DFT results

compound, space group, system, functional, remark, result, experiment
trigonal Al2Ti6N, P-3m1, -, r²SCAN, -, enthalpy of formation -0.73 eV per atom, -
tetragonal CuRu4Nb3, I4/mmm, -, r²SCAN, -, lowest zone-center optical phonon frequency (negative if imaginary) 89.21 cm-1, -
CaSn2Te3, P-3m1, -, r²SCAN, without LO-TO splitting, highest optical phonon frequency at Γ 186 cm-1, -
Zr2SiP3, P-4m2, -, GGA-PBEsol, -, "DOS near E_F (about ±0.2 eV) 0.263 states/eV per atom; directionally averaged bare plasma frequency 3.983 eV; Drude plasma frequency for light polarized in the basal plane 4.711 eV; unscreened plasma frequency along c 1.795 eV; bulk resistivity × MFP, directional mean 20.92 10⁻¹⁶ Ω m²; bulk resistivity × MFP, basal plane 15.30 10⁻¹⁶ Ω m²", -
tetragonal CaSr2, I4/mmm, -, MACE-MPA-0 (machine-learned potential), -, enthalpy of formation 0.01 eV per atom, -
Al3PAs2, P3m1, +1% uniaxial strain along [1-100], GGA-PBEsol, -, calculated band gap E_g 1.22 eV, -
tetragonal AlAuSe2, I-42d, -, HISS, -, calculated band gap E_g 1.58 eV, -
trigonal Zn3HgS2Te2, P3m1, -, GGA-PBEsol, -, compression modulus 55 GPa, -
Li3AsSe3S, Cm, on the lattice of Li3SbSe3S, RS-DDH, -, calculated minimum direct band gap 2.986 eV, -
spinel Ga2CdO4, Fd-3m, -, PET-OMat-S (machine-learned potential), without LO-TO splitting, highest optical phonon frequency at Γ 670 cm-1, -
rhombohedral Zr2HfC2, R-3m, on the lattice of HfTi2C2, LAK, -, DOS near E_F (about ±0.2 eV) 0.306 states/eV per atom, -
cubic Pt3Co, Pm-3m, -, r²SCAN+rVV10, -, net magnetization 0.72 Bohr magnetons per atom, saturation moment per atom 0.61 μB
hexagonal YRbS2, P63/mmc, -, WC, -, cell volume per atom 26.5 Å^3/atom, "YRbS2 (R-3m): volume 26.95 Å³/atom (302 K, diffraction)"
monoclinic ordered TiSi0.25Ge0.75, Cm, -, r²SCAN+SOC, doubtful: it includes the strain energy of another functional's geometry, enthalpy of formation -0.67 eV per atom, -
orthorhombic ZnAs, Pbca, -0.8% uniaxial strain along [010], GGA-PBEsol, -, lowest zone-center optical phonon frequency (negative if imaginary) 49.84 cm-1; directionally averaged lattice thermal conductivity κ_L at 300 K 2.839 W m⁻¹ K⁻¹; average κ_L at 300 K (isotopically pure) 2.851 W m⁻¹ K⁻¹, "unstrained ZnAs (Pbca): thermal conductivity 2 W/(m K) (295 K, total conductivity measured at 2-400 K)"
tetragonal CuSrBaO2Se, I4/mmm, +1.5% biaxial strain in the (001) plane, GGA-PBEsol, -, cell volume per atom 18.9 Å^3/atom, -
monoclinic Zr3SnSeTe7, Pm, -, r²SCAN+D3(BJ), -, ρ_calc 6.056 g/cm^3; average nearest-neighbor distance 2.850 Å; a-axis lattice constant 7.036 Å; unit cell dimension b 3.955 Å; lattice constant c 13.44 Å; lattice parameter β (conventional cell) 90.39 deg, -
monoclinic Ga3InP2Sb2, Pm, -, PBEsol+D3(BJ), -, DOS near E_F (about ±0.2 eV) 0.043 states/eV per atom, -
orthorhombic In3Co4Ge, Pmmm, -, HSEsol, -, calculated band gap E_g 0.00 eV, -
MgZnCdSeTe2, C2, -, rev-vdW-DF2, -, directionally averaged hole effective mass (harmonic mean) 0.238 m₀, -
triclinic Ga2MgSeS2Te, P1, -, r²SCAN, -, average bond length from S to its 3 closest atoms 2.363 Å, -
Mn2CoAl, F-43m, +3% biaxial strain in the (110) plane, N12, doubtful, maximum local spin moment 2.252 Bohr magnetons; energy relative to the unstrained structure 23.82 meV atom⁻¹; avg. in-plane stress (+ = tension) 10.89 GPa, -
Ba3Ca, Pm-3m, -, GGA-PBEsol, -, ρ_calc 3.463 g/cm^3; average nearest-neighbor distance 4.247 Å; a-axis lattice constant 6.007 Å; Ca-site bond length averaged over the 12 nearest neighbours 4.247 Å, -
cubic TaAlCa2O6, Fm-3m, -, SevenNet-l3i5 (machine-learned potential), -, compression modulus 184 GPa, -